Mg3Cd3SeTe5 (P3m1) by HSE06 → theoretical Eg (direct) 2.051 eV
In6PAs4Sb (P3m1) by HISS → theoretical Eg (direct) 0.364 eV, hole eff. mass (directional harmonic avg.) 0.161 m_e
zinc-blende CdSe (F-43m), +3% biaxial strain in the (111) plane, other dimensions held by r2SCAN → theoretical Eg (direct) 0.816 eV [experiment: unstrained CdSe (sphalerite, F-43m): band gap 1.7 eV (300 K, direct)]
alpha-GeSe (Pnma), ε_biax = -1.5% in the (001) plane, all other strains zero by rVV10 → theoretical Eg (direct) 0.959 eV [experiment: unstrained GeSe (orthorhombic layered, Pnma): smallest direct gap 1.21 eV (300 K, photoreflectance)]
Pb5SnS4Se2 (P-3m1) by LDA (VWN) (remark: doubtful: the gap is so narrow that the bands may be crossed or inverted) → theoretical Eg (direct) 0.120 eV
Al6N2PAs3 (P3m1) by SOGGA11-X → theoretical Eg (direct) 1.683 eV
Cs2TlCl3 (cesium thallium chloride) (Immm) by AK13 → theoretical Eg (direct) 5.787 eV
ordered Ca2NCl0.5I0.5 (R-3m), (11-20) plane strained biaxially by -2.4% by r²SCAN+D4 → theoretical Eg (direct) 2.651 eV
FeSi-type RuSi (P213) by HSE06 → theoretical Eg (direct) 0.944 eV [experiment: band gap 0.26 eV (electrical transport)]
BaTiF6 (barium titanium fluoride) (R-3m), ε_[11-20] = +1.2%, uniaxial by B3PW91 → theoretical Eg (direct) 6.972 eV
rhombohedral perovskite KNbO3 by RS-DDH → theoretical Eg (direct) 4.869 eV
ordered In0.25Ga0.75P0.5Sb0.5 (P-4m2), (001) plane strained biaxially by -3% by LDA (remark: doubtful: the gap is so narrow that the bands may be crossed or inverted) → theoretical Eg (direct) 0.144 eV